Simulation summary

Calculations on VFeRhPt in Pmmm with r²SCAN (remark: doubtful) yield a lattice parameter a of 3.693 Å, a lattice parameter b of 3.814 Å, a length of lattice vector c of 3.882 Å, a theoretical density of 12.29 g cm⁻³, a mean NN distance of 2.655 Å and a minimum distance from Rh to its nearest neighbors of 2.655 Å.

Calculations on Ag2HgGeSe2Te2 in Fmm2, No. 42 (+1.5% [100] uniaxial strain) with r²SCAN yield a lattice parameter a of 8.770 Å, a lattice parameter b of 8.867 Å, a length of lattice vector c of 12.17 Å, a theoretical density of 6.334 g cm⁻³, a mean NN distance of 2.562 Å and a minimum distance from Se to its nearest neighbors of 2.401 Å.

Calculations on TiTa3 in P4/mmm with PBEsol yield a lattice parameter a of 4.617 Å, a length of lattice vector c of 3.250 Å, a theoretical density of 14.16 g cm⁻³ and a mean NN distance of 2.823 Å.

With r²SCAN, we obtain for V3In in P4/mmm, No. 123 a lattice parameter a of 3.124 Å, a length of lattice vector c of 6.208 Å, a theoretical density of 7.333 g cm⁻³, a mean NN distance of 2.630 Å and a mean V–neighbor distance (9 nearest neighbors) of 2.666 Å.

Calculations on Nb3V2Cr in P2/m, No. 10 with PBEsol yield a lattice parameter a of 4.361 Å, a lattice parameter b of 3.097 Å, a length of lattice vector c of 6.985 Å, a theoretical density of 8.014 g cm⁻³, a mean NN distance of 2.668 Å and a mean Cr–neighbor distance (8 nearest neighbors) of 2.668 Å.

With HSE06, we obtain for RbKSb2S4 in C2, No. 5 ((001)-plane biaxial strain: -0.8%) a lattice parameter a of 8.907 Å, a lattice parameter b of 9.667 Å, a length of lattice vector c of 6.893 Å, a theoretical density of 3.235 g cm⁻³, a mean NN distance of 2.646 Å and a minimum distance from Rb to its nearest neighbors of 3.319 Å.

Calculations on FrYTe2 in P63/mmc, No. 194 with r²SCAN yield a lattice parameter a of 4.550 Å, a length of lattice vector c of 18.14 Å, a theoretical density of 5.791 g cm⁻³ and a mean NN distance of 3.310 Å.

Calculations on Nd2AuZnSi2 in P-6m2, No. 187 (pressurized to 4 GPa) with PBEsol yield a lattice parameter a of 4.222 Å, a length of lattice vector c of 7.804 Å, a theoretical density of 8.365 g cm⁻³, a mean NN distance of 2.662 Å, a minimum distance from Si to its nearest neighbors of 2.438 Å and a longest Si bond length in the first coordination shell of 2.438 Å.

Calculations on AuGaS2 in Cc, No. 9 with r²SCAN yield a lattice parameter a of 8.640 Å, a lattice parameter b of 8.612 Å, a length of lattice vector c of 6.262 Å, a theoretical density of 6.266 g cm⁻³ and a cell angle beta (conventional cell) of 131.2 degrees.

Calculations on OsGa3 in P42/mnm, No. 136 ((001)-plane biaxial strain: +2.4%) with r²SCAN yield a lattice parameter a of 6.639 Å, a length of lattice vector c of 6.615 Å, a theoretical density of 9.100 g cm⁻³, a mean NN distance of 2.483 Å, a minimum distance from Os to its nearest neighbors of 2.480 Å and a longest Os bond length in the first coordination shell of 3.022 Å.

With HSE06, we obtain for Ca2Cu4Te3Se in Cm (at 3 GPa) a lattice parameter a of 15.90 Å, a lattice parameter b of 4.255 Å, a length of lattice vector c of 7.368 Å, a theoretical density of 5.999 g cm⁻³, a mean NN distance of 2.618 Å and a minimum distance from Cu to its nearest neighbors of 2.470 Å.

Calculations on Ga5P4Sb in R3m, No. 160 (pressurized to 3 GPa) with r²SCAN yield a lattice parameter a of 3.901 Å, a length of lattice vector c of 47.95 Å, a theoretical density of 4.684 g cm⁻³, a mean NN distance of 2.355 Å, a minimum distance from P to its nearest neighbors of 2.315 Å and a longest P bond length in the first coordination shell of 2.371 Å.

Calculations on TiTaV2Ge2 in P4mm, No. 99 with r²SCAN yield a lattice parameter a of 3.573 Å, a length of lattice vector c of 7.070 Å, a theoretical density of 8.755 g cm⁻³ and a mean NN distance of 2.575 Å.

With HSE06, we obtain for VSbO5 in C2/c, No. 15 a lattice parameter a of 7.204 Å, a lattice parameter b of 8.548 Å, a length of lattice vector c of 7.229 Å, a theoretical density of 4.151 g cm⁻³, a mean NN distance of 1.755 Å and a cell angle beta (conventional cell) of 114.7 degrees.

With r²SCAN, we obtain for In4P3Sb in Amm2 (+0.75% biaxial strain in the (100) plane) a lattice parameter a of 4.266 Å, a lattice parameter b of 8.659 Å, a length of lattice vector c of 12.24 Å, a theoretical density of 4.949 g cm⁻³, a mean NN distance of 2.602 Å and a minimum distance from In to its nearest neighbors of 2.558 Å.

With r²SCAN, we obtain for MgCd2WO6 in R3, No. 146 (pressurized to 7.5 GPa) a lattice parameter a of 5.363 Å, a length of lattice vector c of 13.32 Å, a theoretical density of 7.943 g cm⁻³, a mean NN distance of 1.976 Å, a minimum distance from W to its nearest neighbors of 1.911 Å and a longest W bond length in the first coordination shell of 1.912 Å.

Calculations on yttrium fluoroselenide in P4/nmm, No. 129 with r²SCAN yield a lattice parameter a of 3.874 Å, a length of lattice vector c of 7.079 Å, a theoretical density of 5.841 g cm⁻³, a mean NN distance of 2.613 Å and a mean Se–neighbor distance (5 nearest neighbors) of 2.940 Å.

When AgGaO2 (R-3m) is measured, a = 2.989, c = 18.523 Å (3-layer polytype, powder XRD). Calculations on 3R-silver gallium oxide with r²SCAN yield a lattice parameter a of 2.984 Å, a length of lattice vector c of 18.63 Å, a theoretical density of 7.270 g cm⁻³, a mean NN distance of 2.020 Å and a mean Ga–neighbor distance (6 nearest neighbors) of 1.993 Å.

With HSE06, we obtain for Ga3Al2BAs6 in P3m1, No. 156 a lattice parameter a of 3.921 Å, a length of lattice vector c of 19.29 Å, a theoretical density of 4.679 g cm⁻³, a mean NN distance of 2.357 Å, a minimum distance from As to its nearest neighbors of 2.062 Å and a longest As bond length in the first coordination shell of 2.467 Å.

Calculations on zincblende gallium bismuthide with r²SCAN yield a lattice parameter a of 6.354 Å, a theoretical density of 7.215 g cm⁻³, a mean NN distance of 2.752 Å and a mean Bi–neighbor distance (4 nearest neighbors) of 2.752 Å.

Calculations on Ca3MgO4 in Cmmm (-1.6% uniaxial strain along [001]) with r²SCAN yield a lattice parameter a of 6.623 Å, a lattice parameter b of 9.371 Å, a length of lattice vector c of 3.249 Å, a theoretical density of 3.435 g cm⁻³, a mean NN distance of 2.293 Å and a minimum distance from Ca to its nearest neighbors of 2.320 Å.

With r²SCAN, we obtain for MgHg3S2Te2 in Pm, No. 6 ((001)-plane biaxial strain: +0.8%) a lattice parameter a of 7.247 Å, a lattice parameter b of 4.442 Å, a length of lattice vector c of 7.476 Å, a theoretical density of 6.522 g cm⁻³, a mean NN distance of 2.582 Å and a minimum distance from Mg to its nearest neighbors of 2.426 Å.

Calculations on Ge2STe3 in Cm (-0.8% biaxial strain in the (001) plane) with r2SCAN+D3(BJ) yield a lattice parameter a of 11.48 Å, a lattice parameter b of 6.341 Å, a length of lattice vector c of 6.652 Å, a theoretical density of 4.673 g cm⁻³, a mean NN distance of 2.421 Å and a minimum distance from Ge to its nearest neighbors of 2.254 Å.

With r²SCAN, we obtain for GeSi2 in I-4m2, No. 119 (+2.4% [001] uniaxial strain) a lattice parameter a of 3.875 Å, a length of lattice vector c of 16.89 Å, a theoretical density of 3.374 g cm⁻³, a mean NN distance of 2.388 Å, a minimum distance from Ge to its nearest neighbors of 2.403 Å and a longest Ge bond length in the first coordination shell of 2.407 Å.